DFT results

| Crystal | Space group | System | Functional | Remark | Result | expt. |
|---|---|---|---|---|---|---|
| As2Ga4InSb3(100) surface | I-4m2 | t_film = 8.5 Å | DFT (PBEsol) | - | valence band maximum below the vacuum level 4.49 eV | - |
| LuAgSn intermetallic | - | thin (10-10)-oriented layer, ca. 8 Å thick, outermost silver exchanged for lithium | hybrid DFT (HSE06) | - | E_vac − EF 3.72 eV | - |
| scandium ruthenium phosphide Sc6RuP2 | P-62m | (10-10) facet, t_film = 6.2 Å | r2SCAN+rVV10+SOC | - | surface energy γ 1.20 J/m² | - |
| TaRu | Cmmm | - | PET-OMat-S (machine-learned potential) | - | mean atomic volume 16.0 Å^3/atom | TaRu (P4/mmm): volume = 15.37 Å³/atom (diffraction) |
| MgSc2Hf intermetallic | R-3m | (10-10) facet, t_film = 4.6 Å | r2SCAN+SOC | - | E_vac − EF 3.54 eV | - |
| C2CrMo3N2(11-20) surface | P3m1 | t_film = 5.6 Å | r2SCAN+rVV10 | - | magnetic moment per atom 0.24 μ_B/atom | - |
| LaYCu2Hf4N8 | Amm2 | - | vdW-DF-cx | doubtful: it includes the strain energy of another functional's geometry | E_form -1.70 eV/atom | - |
| Ta2WSi2 | P4/mbm | - | HSE12s | - | density of states within about 0.4 eV of the Fermi energy 0.433 states/eV per atom | - |